Simulation summary

When TaYO<sub>4</sub> (space group P-4m2) is calculated with r2SCAN (remark: doubtful: it includes the strain energy of another functional's geometry), the formation enthalpy is -3.36 eV atom⁻¹. In experiments on TaYO4 (M' monoclinic, P2/c), the formation enthalpy is -2067 kJ/mol (powder, 298 K, oxide melt solution calorimetry with literature oxide enthalpies).

We ran r²SCAN+D3(BJ) on Al<sub>3</sub>Sb<sub>2</sub>As (space group P3m1) and found that its V/N is 26.8 Å³/atom.

We ran PBE0+D3(BJ)-ATM on TiZr<sub>2</sub>Sr<sub>3</sub>O<sub>9</sub> (space group Cmmm) and found that its calculated smallest direct gap is 5.222 eV.

When Co<sub>2</sub>LaAs<sub>2</sub> (space group I4/mmm) (+3% biaxial strain in the (001) plane, other dimensions held) is calculated with LDA, the magnetization M is 0.32 μ_B/atom. Experiment gives unstrained Co2LaAs2 (I4/mmm) a saturation moment per atom of 0.2 μB (single crystal, 2 K, magnetization against field).

When AlAgO<sub>2</sub> (space group P4/mmm) (on the lattice of AgGaO2) is calculated with optB86b-vdW, the average band velocity magnitude at E<sub>F</sub> is 2.075 10⁵ m/s.

When defect chalcopyrite Ga<sub>2</sub>ZnS<sub>4</sub> (+2% biaxial strain in the (001) plane) is calculated with r2SCAN, the conduction-band effective mass is 0.24 mₑ.

When TiZrO<sub>4</sub> (space group Cmmm) (-0.75% uniaxial strain along [001]) is calculated with PBE, the ΔE vs. the undeformed cell is 0.753 meV per atom and the axial stress under uniaxial loading (tensile positive) is -2.561 GPa.

When PtCuCoTi (space group P4mm) is calculated with PBEsol, the ω<sub>p</sub> ∥ c is 1.506 eV, the ρ × λ (directional average) is 21.21 10⁻¹⁶ Ω m², the basal-plane ρλ is 15.79 10⁻¹⁶ Ω m² and the ρλ along the c-axis is 67.77 10⁻¹⁶ Ω m².

When Si<sub>4</sub>Ge<sub>3</sub>Sn (space group Pm) (+1.5% biaxial strain in the (100) plane) is calculated with PBE, the V/N is 23.8 Å³/atom.

We ran PW91 on a nanosheet of ScBi<sub>2</sub>SbTe<sub>6</sub> (remark: doubtful) and found that its conduction band minimum below the vacuum level is 4.09 eV.

When CuNa<sub>2</sub>P (space group Cmcm) (+1.2% uniaxial strain along [100]) is calculated with PBEsol, the lattice parameter a is 8.735 angstrom, the lattice constant b is 6.873 angstrom, the cell parameter along the c axis is 5.180 angstrom, the calculated density is 3.001 g cm⁻³, the mean nearest-neighbour distance is 2.592 angstrom and the shortest center-to-vertex distance in the Na coordination polyhedron is 2.967 angstrom. When CuNa2P (Cmcm) is measured, a = 8.67, b = 6.98, c = 5.3 Å (on the paper's own axes).

When In<sub>2</sub>PAs (space group I-42d) is calculated with PET-MAD-S 1.6+D3(BJ) (machine-learned potential), the V/N is 26.6 Å³/atom.

When In<sub>5</sub>Au<sub>3</sub>Gd<sub>2</sub> (space group P-4m2) is calculated with PBE+U, the lattice parameter a is 4.585 angstrom and the cell parameter along the c axis is 11.84 angstrom.

When In<sub>2</sub>Ba<sub>6</sub>NF (space group Fm-3m) (-3.6% uniaxial strain along [001], other dimensions held) is calculated with AM05, the DOS near E<sub>F</sub> (about ±0.2 eV) is 0.843 states/eV per atom.

We ran PBE on SnPbSi (space group P3m1) and found that its DOS near E<sub>F</sub> (about ±0.2 eV) is 0.250 states/eV per atom.

When a nanosheet of BiSbIBr<sub>5</sub> is calculated with PBE, the calculated smallest direct gap is 2.594 eV.

We ran MS2 on a nanosheet of GeBiSbS<sub>4</sub> and found that its ionization potential (IP) is 6.01 eV.

We ran PBEsol on Co<sub>6</sub>TaTi (space group P4/mmm) (-1.5% uniaxial strain along [100]) and found that its V/N is 11.3 Å³/atom.

We ran PBEsol on Al<sub>5</sub>P<sub>4</sub>As (space group I-4) and found that its m<sub>h</sub>* (harmonic average over directions) is 0.325 mₑ, its arithmetic mean of the Voigt and Reuss shear moduli is 44.44 GPa, its VRH Young's modulus is 113.3 GPa, its elastic tensor component C<sub>11</sub> is 133.8 GPa and its elastic tensor component C<sub>12</sub> is 53.83 GPa.

We ran LDA on Ta3Mo3C4 (space group P3m1) (+1.6% biaxial strain in the (0001) plane, other dimensions held) and found that its DOS near E<sub>F</sub> (about ±0.4 eV) is 0.487 states/eV per atom.

When B2 CoHf is calculated with LDA (remark: not the ground state; doubtful), the magnetization M is 0.00 μ_B/atom.

When a nanosheet of BiSbTe<sub>3</sub> is calculated with MS2, the ionization potential (IP) is 5.18 eV.

We ran LDA on Al<sub>8</sub>Cu<sub>3</sub>Pt (space group C222) (+0.75% biaxial strain in the (001) plane) and found that its DOS near E<sub>F</sub> (about ±0.4 eV) is 0.378 states/eV per atom.

When ScFeLa<sub>2</sub>O<sub>6</sub> (space group P4/mmm) is calculated with PBEsol+U, the magnetization M is 0.24 μ_B/atom.